First-principles data

Y5Ni2Bi (I4/mcm) / r²SCAN / ΔHf: -0.5 eV per atom
elpasolite K2LiInF6 / AFQMC on cohesion (with the RPA's size correction) / auxiliary-field QMC cohesive energy E_coh: 4.142 eV per atom / correlation share of E_coh: 29 %
Na2PtTe2 (Cmc2_1) / r²SCAN+rVV10 / atomic volume: 27 Å³/atom
MgTaOs2 (Fm-3m) / r²SCAN / atomic volume: 15 Å³/atom
LaMnSi2 (Cmcm) / GGA-PBEsol / bulk modulus B: 116 GPa
RbCO2F (Pnma) / r²SCAN / net magnetization: 0.0 μ_B/atom
Fe9Ti3O16 (P-1) / r²SCAN+U / modulus of rigidity: 55 GPa / Young modulus: 150 GPa
Y2Si2O7 (P21/m), (012) surface / r²SCAN / surface energy γ: 1.2 J/m2
Li6Pd2Si (R-3m), (10-11) surface / r²SCAN / WF: 3.0 eV
Sr10O(PO4)6 (P3) / r²SCAN / volumetric mass density: 4.06 g/cc / energy relative to the most stable decomposition products: 14 meV/atom / cohesive energy Ec: 5.80 eV per atom
Fe5CoAl6 (P2/m) / r²SCAN+DMFT at 600 K with a fixed double counting, paramagnetic / energy gap from paramagnetic DMFT: 0.0 eV / largest DMFT instantaneous on-site magnetic moment (z component): 1.83 Bohr magnetons / long-time local moment from DMFT: 0.88 Bohr magnetons
TaFePd6 (P4/mmm), (001) surface / r²SCAN / surface energy γ: 1.7 J/m2
ErCoB (Pnma) / r²SCAN / modulus of rigidity: 53 GPa / Young modulus: 137 GPa
BaSnS2 (P21/c), (100) surface / r²SCAN / surface energy γ: 0.3 J/m2
ThUC2 (R-3m) / r²SCAN (remark: the magnetic order is undecided) / largest site-resolved magnetic moment: 0.33 Bohr magnetons / volume magnetization μ0M: 0.00 T / abs((N_↑ − N_↓)/(N_↑ + N_↓)) at EF: 0.00 % / min(E_non-FM) − EFM: -3 meV per magnetic atom
LiCaSb (Pnma) / r²SCAN+rVV10 / modulus of rigidity: 31 GPa / Young modulus: 73 GPa
Li5Zr3Se8 (R-3m) / r²SCAN+rVV10 / computed band gap: 0.0 eV
Cd2Sn2As3P (C2) / r²SCAN+rVV10 / decomposition energy for loss of solid cadmium: 0.42 eV per Cd atom
LiCuGe (P-6m2), (0001) surface / r²SCAN / WF: 3.2 eV
SnIrTe (P2_1/c), element: Sn / r²SCAN / range of ¹¹⁹Sn Mössbauer isomer shifts across sites: 0.00 mm/s / ¹¹⁹Sn Mössbauer quadrupole splitting ΔEQ: 2.58 mm/s
MnFePd6 (P4/mmm) / r²SCAN / modulus of rigidity: 67 GPa / Young modulus: 177 GPa
Sb3Te2Se (P-3m1) / rev-vdW-DF2 / net magnetization: 0.0 μ_B/atom
beta-V2N (P-31m) / r²SCAN / bulk modulus B: 287 GPa
Na2O (Fm-3m) / r²SCAN / bulk modulus B: 53 GPa [lab value: bulk modulus 55.6 GPa (synchrotron powder X-ray diffraction in a diamond anvil cell)]
CsCl-type CaTl (Pm-3m) / r²SCAN / ΔHf: -0.5 eV per atom [lab value: formation enthalpy -39 kcal/mol (CsCl type, 298 K)]
Mg2VCl6 (C2/m) / r²SCAN+U+rVV10 / atomic volume: 22 Å³/atom
Ba2SiSe3S (P2_1/m) / r²SCAN+rVV10 / ΔHf: -1.8 eV per atom
K2NaYF6 (Fm-3m) / AFQMC on cohesion (against r²SCAN) / AFQMC correction to E_coh: 0.03 eV per atom
Sc2Fe (P-1) / r²SCAN / ΔHf: 0.0 eV per atom
P2Se5 (Fdd2) / r²SCAN+rVV10 / volumetric mass density: 3.71 g/cc / energy relative to the most stable decomposition products: 50 meV/atom / cohesive energy Ec: 2.94 eV per atom
Li2BaSe2 (I4/mmm) / r²SCAN / volumetric mass density: 4.44 g/cc / energy relative to the most stable decomposition products: 31 meV/atom / cohesive energy Ec: 3.83 eV per atom
BaSr2(AsO4)2 (R-3m) / r²SCAN / volumetric mass density: 5.23 g/cc / energy relative to the most stable decomposition products: 10 meV/atom / cohesive energy Ec: 5.13 eV per atom